Simulation summary

Within r2SCAN+U, Na₂CuFeF₇ (C2/c) is found to have a volume per atom of 12.5 Å3/atom. In experiments on it, the volume is 12.72 Å³/atom (293 K, diffraction). Within r²SCAN, ThTa₂O₇ (C2/m) is found to have a volume per atom of 12.5 Å3/atom. Within r²SCAN, NaAlGe₂O₆ (C2/c) is found to have a volume per atom of 13.0 Å3/atom. CsNa₂Sn₂Cl₇ (Imm2) was studied in r2SCAN+rVV10, where its volume per atom equals 28.8 Å3/atom. Y2MgRh2 (C2/c) was studied in r²SCAN, where its volume per atom equals 21.0 Å3/atom. Within r²SCAN, LaP5O14 (Pmna) is found to have a volume per atom of 13.4 Å3/atom. Y₂NiRu (Fm3̄m) was studied in r²SCAN, where its volume per atom equals 19.5 Å3/atom. Rb6H4S (Cmcm) was studied in r2SCAN+rVV10, where its volume per atom equals 29.0 Å3/atom. Tl3RuBr2F6 (C2/m) was studied in r²SCAN, where its volume per atom equals 24.8 Å3/atom. K2NiVSe4 (Fddd) was studied in r2SCAN+rVV10, where its volume per atom equals 26.5 Å3/atom. Within r2SCAN+rVV10, C₂₂H₁₄Br₂N₂ (Pnc2) is found to have a volume per atom of 11.0 Å3/atom. Mn₂Ti₃S₈ (C2/m) was studied in r²SCAN, where its volume per atom equals 19.1 Å3/atom. anti-Th3P4-type Pr₄Bi₃ was studied in r2SCAN+rVV10, where its volume per atom equals 32.8 Å3/atom. Within r²SCAN, TaVGaC (P3̄m1) is found to have a volume per atom of 13.1 Å3/atom. Within r2SCAN+rVV10, BSeS (P1̄) is found to have a volume per atom of 22.6 Å3/atom. Within r2SCAN+rVV10, Ba2SbO2SBr (P21/m) is found to have a volume per atom of 25.7 Å3/atom. ScZr₆Ti₂ (C2/c) was studied in r²SCAN, where its volume per atom equals 22.3 Å3/atom. Within r2SCAN+rVV10, LiCl₅ (Cm) is found to have a volume per atom of 24.4 Å3/atom. UOsB4 (Cmmm) was studied in r²SCAN, where its volume per atom equals 10.3 Å3/atom. Ni4AlSi (C2/m) was studied in r²SCAN, where its volume per atom equals 10.9 Å3/atom. Within r²SCAN, K3OsO4(OH)2 (P21/m) is found to have a volume per atom of 14.5 Å3/atom. monoclinic Tm₂O₃ was studied in r²SCAN, where its volume per atom equals 12.9 Å3/atom. Experiment gives Tm2O3 (Ia-3) a volume of 14.43 Å³/atom (diffraction). Sc4Co3Ga16 (P4/mmm) was studied in r²SCAN, where its volume per atom equals 15.9 Å3/atom. K3Sb2Cl9 (P-3m1) was studied in r2SCAN+rVV10, where its volume per atom equals 30.1 Å3/atom. KSe₂Br₄ (P1) was studied in r2SCAN+rVV10, where its volume per atom equals 33.6 Å3/atom. Ta₃WTe₂S₆ (Imm2) was studied in r2SCAN+rVV10, where its volume per atom equals 21.2 Å3/atom. SrNbO₃ (R3̄c) was studied in r²SCAN, where its volume per atom equals 13.1 Å3/atom. Experimentally, SrNbO3 (Pnma) has a volume of 13.07 Å³/atom (diffraction). Within r²SCAN, La₂O₂(SO₄) (C2/c) is found to have a volume per atom of 13.8 Å3/atom. VO(PO4) (P21/c) was studied in r²SCAN, where its volume per atom equals 11.7 Å3/atom. In the lab, VO(PO4) (Pnma) shows a volume of 11.87 Å³/atom (diffraction). Within r²SCAN, Co3Pt (Pmmm) is found to have a volume per atom of 12.1 Å3/atom. Nb₂Ni₃Se₈ (Pbam) was studied in r²SCAN, where its volume per atom equals 21.6 Å3/atom. Within r2SCAN+U, V2P3O10 (P21/m) is found to have a volume per atom of 11.7 Å3/atom.